First-principles data

Q: What does DFT-PBE give for triclinic Mg2Hf3Ta2O13 [P1]?
A: The formation energy is -3.05 eV/atom.

Q: What does r2SCAN+rVV10 give for tetragonal Cs2PdI5 [P4/mmm]?
A: The formation energy is -1.02 eV/atom.

Q: What does r2SCAN+rVV10 give for hexagonal Ca3La2Sn3 [P6_3/mcm]?
A: The formation energy is -0.82 eV/atom.

Task: estimate the DFT-r2SCAN result for rhombohedral Lu6Co6Ni16Al [R-3m].
Answer: formation energy -0.32 eV/atom

Q: What does DFT-r2SCAN give for orthorhombic Ca6Ni2Sn [Immm]?
A: The formation energy is -0.25 eV/atom.

Task: estimate the DFT-r2SCAN result for tetragonal copper manganese arsenide.
Answer: formation energy -0.17 eV/atom

Task: estimate the DFT-r2SCAN result for PuOCl [P4/nmm].
Answer: formation energy -3.13 eV/atom
Experiment gives it a formation enthalpy of -222.8 kcal/mol (298 K).

Task: estimate the r2SCAN+U result for rhombohedral Ce5AsTe2F8 [R3m].
Answer: formation energy -3.59 eV/atom

Q: What does r2SCAN+rVV10 give for orthorhombic Cs2MnFeCl6 [Amm2]?
A: The formation energy is -1.87 eV/atom.

Task: estimate the HSEsol result for Ca2MgSe3 [I4/mmm].
Answer: formation energy -1.94 eV/atom

Q: What does r2SCAN+U give for Fr3NiCl5 [C2/m]?
A: The formation energy is -1.79 eV/atom.

Task: estimate the DFT-HSE06 result for MgTe [F-43m].
Answer: formation energy -1.04 eV/atom
In the lab, MgTe (P63mc) shows a formation enthalpy of -208 kJ/mol, or -1.08 eV/atom (powder, tabulated experimental enthalpy).

Q: What does r2SCAN+U give for monoclinic Co4Fe5Ge3O16 [Cm]?
A: The formation energy is -1.64 eV/atom.

Q: What does DFT-r2SCAN give for orthorhombic sodium trichloride (NaCl3) [Cmcm]?
A: The formation energy is -1.05 eV/atom.

Task: estimate the r2SCAN+rVV10 result for orthorhombic lanthanum tritelluride (LaTe3) [Cmcm].
Answer: formation energy -1.25 eV/atom

Task: estimate the DFT-r2SCAN result for orthorhombic TbAu3Cd3 [Fmm2].
Answer: formation energy -0.46 eV/atom

Task: estimate the DFT-r2SCAN result for CuS [R-3m].
Answer: formation energy -0.24 eV/atom
Measurements on CuS (covellite, P63/mmc) find a formation enthalpy of -53.1 kJ/mol, or -0.275 eV/atom (298.15 K).

Task: estimate the DFT-HSE06 result for monoclinic Lu2BiO3F3 [Cm].
Answer: formation energy -3.19 eV/atom

Task: estimate the DFT-PBE result for MgCN2 [I-42d].
Answer: formation energy -0.06 eV/atom
In the lab, MgCN2 (R-3m) shows a formation enthalpy of -61 kcal/mol, or -0.661 eV/atom (298 K).

Task: estimate the DFT-r2SCAN result for Au2In2Bi [P-3m1] (no spin).
Answer: formation energy -0.15 eV/atom

Task: estimate the r2SCAN+rVV10 result for hexagonal CuTaS2 [P6_3mc].
Answer: formation energy -0.93 eV/atom

Q: What does DFT-r2SCAN give for Hf3Zr3N [P31m]?
A: The formation energy is -0.58 eV/atom.

Q: What does r2SCAN+rVV10 give for tetragonal HgAs2 [I4_122]?
A: The formation energy is 0.04 eV/atom.

Task: estimate the r2SCAN+rVV10 result for tetragonal dicopper sulfide (Cu2S) [P4_2/mnm].
Answer: formation energy -0.19 eV/atom
As measured, Cu2S (chalcocite, P21/c) has a formation enthalpy of -79.5 kJ/mol (298.15 K).